Within DFT-r2SCAN, Cd3Zn3S2Se4 (Pm) (+1.6% biaxial strain in the (001) plane, other dimensions held) is found to have an average electron effective mass of 0.12 m_0.

Within DFT-PBEsol, Hf₂TiCrN₄ (Cmmm) is found to have an electronic density of states near the Fermi level (within about 0.4 eV) of 0.557 states/eV per atom, a spin polarization near the Fermi level of 7.22 % and a largest local magnetic moment (spin contribution) of 1.708 Bohr magnetons.

NiSbSn (R3̄m) (-1.5% biaxial strain in the (0001) plane) was studied in DFT (LDA), where its electronic density of states near the Fermi level (within about 0.2 eV) equals 0.551 states/eV per atom.

NiSi₂ (Fm3̄m) was studied in GFN1-xTB (tight binding), where its elastic stiffness constant C11 equals 95.06 GPa, its elastic stiffness constant C12 equals 97.97 GPa and its elastic stiffness constant C44 equals 17.66 GPa.

Within SevenNet-l3i5 (machine-learned potential), Co₅AuAgIn₅ (Cm) (remark: without LO-TO splitting) is found to have a maximum zone-center phonon frequency (no LO-TO splitting) of 295 cm⁻¹.

CdGa₂ (I4/mmm) was studied in SevenNet-l3i5 (machine-learned potential), where its enthalpy of formation equals 0.05 eV/atom.

LaTiNi₂Ge₂ (P3̄m1) (+3% biaxial strain in the (0001) plane, other dimensions held) was studied in DFT-PBEsol, where its electronic density of states near the Fermi level (within about 0.2 eV) equals 0.721 states/eV per atom, its strain energy per atom equals 28.25 meV/atom and its mean biaxial stress (tension positive) equals 8.730 GPa.

Within DFT-PBEsol, Nb₂W₃TiC₆ (P4mm) is found to have a volume of 10.4 Å³ per atom.

MoAu2 (Cmcm) (on the lattice of MoPd2) was studied in PBEsol+DMFT, where its max. long-lived d moment (PM state) equals 0.237 Bohr magnetons, its maximum instantaneous local moment of a d shell equals 1.808 Bohr magnetons and its m*/m_band equals 1.152.

Within DFT-r2SCAN, LiAlO₂ (Cm) is found to have an enthalpy of formation of -2.88 eV/atom. Experiment gives LiAlO2 (P41212) a formation enthalpy of -1190 kJ/mol (298 K, Kubaschewski's thermochemical tables).

Within rVV10, C6Cl4O2 (P21/c) is found to have a mh* (harmonic average over directions) of 2.213 m_0.

Within DFT-r2SCAN, ScVTa₂O₈ (P2) (+3% biaxial strain in the (001) plane) is found to have a net magnetic moment μ of 0.17 Bohr magnetons per atom.

Mn₂Pd₄InP (R3̄m) was studied in MACE-MPA-0 (machine-learned potential), where its lowest q = 0 optical phonon frequency ν_opt (minus sign if imaginary) equals -99.18 cm⁻¹.

Within DFT-HSE06, NiWSe₄ (P2/c) (+1.5% uniaxial strain along [100]) is found to have an electronic density of states near the Fermi level (within about 0.4 eV) of 0.453 states/eV per atom.

Within DFT-HSE06, Al2Se3S2 (Cm) (-2% uniaxial strain along [010]) is found to have a calculated smallest direct gap of 2.909 eV, a strain energy per atom of 2.777 meV/atom and a uniaxial stress (+ tensile, − compressive) of -1.776 GPa.

Within DFT-PBEsol, MnPt9Au2 (P4/mmm) (+0.75% biaxial strain in the (100) plane) is found to have a volume of 15.2 Å³ per atom.

Ti₃C₂O (C2/m) was studied in TM, where its electronic density of states near the Fermi level (within about 0.4 eV) equals 0.341 states/eV per atom.

Within PET-OMat-S (machine-learned potential), NiCu₅ (R32) is found to have a volume of 11.6 Å³ per atom.

NiBiNO (P4/nmm) was studied in DFT-HSE06, where its calculated bandgap equals 0.00 eV.

InSeF (C2/m) was studied in rev-vdW-DF2 (remark: without LO-TO splitting), where its maximum zone-center phonon frequency (no LO-TO splitting) equals 356 cm⁻¹.

Within DFT-HSE06, ZrPt₂S₄Se₂ (P3m1) (remark: doubtful: it includes the strain energy of another functional's geometry) is found to have an enthalpy of formation of -0.82 eV/atom.

Within DFT-PBEsol, YGaN₂ (P3̄m1) (remark: doubtful: the gap is so narrow that the bands may be inverted) is found to have an average electron effective mass of 0.24 m_0.

Tl2Ti2O7 (C2/m) was studied in DFT-PBEsol, where its volume equals 14.6 Å³ per atom.

Within DFT-r2SCAN, Ta₃W (Immm) is found to have a B0 of 227 GPa.

HfMo₂S₈ (P3̄m1) was studied in DD-RSH-CAM, where its calculated bandgap equals 1.06 eV.

Within DFT-PBEsol, Fe₅Ir (Cmmm) (at 5 GPa) is found to have a volume of 11.5 Å³ per atom.

Within HSEsol, phenanthrene (C₁₄H₁₀) (at 1.5 GPa) is found to have a calculated bandgap of 3.36 eV.

Within r2SCAN+D3(BJ), C₄H₁₀Cl₂N₁₀Zn (C2/c) (+1.2% biaxial strain in the (001) plane) (remark: doubtful) is found to have a mh* (harmonic average over directions) of 8.601 m_0.

Within DFT-HSE06, Nb₃Ru₅Ni₄ (Pmmm) is found to have an electronic density of states near the Fermi level (within about 0.4 eV) of 0.508 states/eV per atom.

beta-tridymite SiO₂ (+3.6% shear strain between [1-100] and [0001]) was studied in DFT-PBEsol (remark: doubtful), where its mh* (harmonic average over directions) equals 1.459 m_0.

Within EAM (force field), Ni₅Cu₃ (R3̄m) is found to have a B0 of 160 GPa.

HfOs₄Zn₂Ge (P4/mmm) was studied in DFT-r2SCAN, where its electronic density of states near the Fermi level (within about 0.2 eV) equals 0.784 states/eV per atom, its polycrystalline shear modulus in the Voigt-Reuss-Hill approximation equals 107.3 GPa, its aggregate Young's modulus Y (VRH) equals 280.9 GPa, its elastic stiffness constant C11 equals 407.9 GPa, its elastic stiffness constant C12 equals 121.8 GPa and its elastic stiffness constant C13 equals 200.7 GPa.